Calculated properties

SOGGA11 gives a neutral O interstitial in V5B2Ge in I4/mcm (32-atom cell, from the pure elements) (remark: doubtful: it includes the strain energy of another functional's geometry) a defect formation enthalpy ΔHf of -1.68 eV.
PET-OMat-S (machine-learned potential) predicts that La4ZrSc3Bi2Sb2 in C2 has a modulus of rigidity (Hill average) of 25.58 GPa, a Young's modulus (Voigt–Reuss–Hill average) of 67.09 GPa, a maximum zone-centre vibrational frequency of the computational cell of 207.4 cm⁻¹, a Poisson's ratio from the Hill-averaged bulk and shear moduli of 0.311, a longitudinal wave velocity of the polycrystalline aggregate of 3.708 km/s and an isotropic aggregate VS of 1.941 km/s.
GGA-PBEsol predicts that the point defect Re_Ta in L21 TaCo2Al (site fraction 1/8) has an a-axis length of 5.876 angstrom, a mean dopant–neighbour distance over the 8 closest atoms of 2.522 angstrom and a change in average atomic volume of -0.643 %.
MGGAC gives the point defect Ga_Ge in Cu1 Ge1 In1 O4 in Cc, monoclinic (site fraction 1/4) a net spin magnetic moment per cell of 0.995 μ_B and a maximum local spin moment of 0.341 μ_B.
r2SCAN-L gives Al1 Co1 La1 in Pbcm, orthorhombic (remark: doubtful: it includes the strain energy of another functional's geometry) a ΔHf of -0.35 eV/atom.
HSE gives the point defect Ru_Rh in Cu2 Rh1 Sc1 in P4/mmm, tetragonal (site fraction 1/8) a DOS within ~0.4 eV of EF of 0.141 states/eV per atom.
vdW-DF-cx gives Hf5Te8 in C2/m a DOS within ~0.4 eV of EF of 0.496 states/eV per atom.
GGA-PBEsol predicts that the (110) face of Ti3 W2 Zn1 in P4/mmm, tetragonal (6.7 Å thick film) has a γ_surf of 2.44 J/m2.
PET-MAD-S 1.6 (machine-learned potential) predicts that the (110) face of As2 Ba1 Ge1 in I-42d, tetragonal (10.5 Å thick film) has a γ_surf of 0.46 J/m2.
r²SCAN gives tetragonal InTe in I4/mcm, tetragonal an a-axis length of 8.602 angstrom and a unit-cell edge length c of 7.208 angstrom. When it is measured, a = 8.437, c = 7.139 Å (TlSe type, tetragonal).
HSE predicts that the neutral point defect Ni_B in B1 Ga1 La1 Ni3 in P-31m, trigonal (36 atoms per supercell, pure elements as reference) (remark: doubtful: it includes the strain energy of another functional's geometry) has a defect formation enthalpy ΔHf of 2.08 eV.
r2SCANh gives the point defect Li_V in zircon-type BiVO4 (with 25% lithium) a calculated largest Eg near the Fermi energy of 1.801 eV and a calculated energy gap between occupied and unoccupied states of 1.801 eV.
r²SCAN predicts that the neutral point defect V_Ba (8-fold site) in As1 Ba2 Hg1 Sb1 in P-1, triclinic (30-atom host supercell) has an average outward displacement of the defect's nearest neighbors of 0.017 angstrom and a maximum host-atom displacement of 0.256 angstrom.
HSE predicts that the (100) surface of InBi3Te4 in I4/mmm (16.0 Å film) (remark: doubtful) has a DOS within ~0.2 eV of EF of 0.366 states/eV per atom.
PET-OMAD-S+D3(BJ) (machine-learned potential) gives a neutral In vacancy (site 1 of 2) in In2Ga5P4As3 in Cm (28-atom cell, from the pure elements) a defect formation enthalpy ΔHf of 3.36 eV.
r2SCAN+rVV10 predicts that Cl1 I1 Se8 Ta2 in P1, triclinic has a calculated bandgap energy of 0.00 eV.
r2SCAN+rVV10 gives WMo2STe5 in Cm an average bond length from Te to its 3 closest atoms of 2.721 angstrom.
GGA-PBEsol predicts that the (11-20) face of N1 Sc2 Y1 in R-3m, rhombohedral (6.5 Å thick film) has a calculated bandgap energy of 0.00 eV.
BLYP gives the point defect Bi_Ge in Ge2 Ta1 in P3_212, trigonal (site fraction 1/18) a DOS within ~0.4 eV of EF of 0.329 states/eV per atom.
HSE gives As2 S1 Sc3 in C2/m, monoclinic a V/N of 19.4 Å³ per atom.
rVV10 predicts that the point defect Sn_Zn (site 3 of 4) in Mg1 O3 Zn2 in Amm2, orthorhombic (site fraction 1/8) has a calculated largest Eg near the Fermi energy of 0.456 eV and a calculated energy gap between occupied and unoccupied states of 0.456 eV. In the lab, Mg1 O3 Zn2 (alloy, P63mc) shows a band gap of 3.99 eV (film, optical transmission).
optB88-vdW predicts that the point defect Ga_Cu in NiAs-type SnCu in P6_3/mmc, hexagonal (site fraction 1/16) (remark: doubtful) has a DOS within ~0.4 eV of EF of 0.327 states/eV per atom.
DFT-LDA gives the point defect Co_Cu in Au1 Cu1 in P-3m1, trigonal (site fraction 1/18) (remark: doubtful) a net spin magnetic moment per cell of 1.093 μ_B.
GGA-PBEsol gives the (110) face of Nb1 Si6 W2 in I4/mmm, tetragonal (4.5 Å thick film) a DOS within ~0.2 eV of EF of 0.756 states/eV per atom.
HSE predicts that a (100) film of Sc2PdSi2 (about 13 Å thick (on the ordered crystal's own axes), with Lu for the outermost Sc) has a calculated bandgap energy of 0.00 eV.
DFT-LDA gives BiSF in P3m1 a ΔHf of -1.37 eV/atom.
r²SCAN gives the point defect Si_In (site 8 of 8) in As3 In8 P1 Sb4 in Pmm2, orthorhombic (site fraction 1/16) an a-axis length of 4.463 angstrom, a lattice parameter b of 4.456 angstrom, a unit-cell edge length c of 25.03 angstrom, a mean dopant–neighbour distance over the 4 closest atoms of 2.634 angstrom and a change in average atomic volume of -0.854 %.
HSE03 gives the (100) surface of V7W2Mo2 in C2/m (10.8 Å film) a calculated bandgap energy of 0.00 eV.
HSE predicts that the (001) surface of WRu2 in I41/amd (17.6 Å film) has a DOS within ~0.2 eV of EF of 0.579 states/eV per atom.
GGA-PBEsol gives a (10-10) film of Au1 Mg3 Pd2 Sc3 (thickness ≈ 12 Å, indices referred to the ordered cell, Cd substituted for the outermost Mg) a DOS within ~0.2 eV of EF of 0.913 states/eV per atom.
GGA-PBEsol predicts that the (110) face of Al2 Au1 Ti3 in P4/mmm, tetragonal (6.0 Å thick film) has a DOS within ~0.2 eV of EF of 1.194 states/eV per atom.
HSE gives Se substituting for N in K2NiPbN6O12 in Fm-3 (1 in 12) an a-axis length of 10.80 angstrom, a mean dopant–neighbour distance over the 2 closest atoms of 1.654 angstrom and a change in average atomic volume of 3.417 %.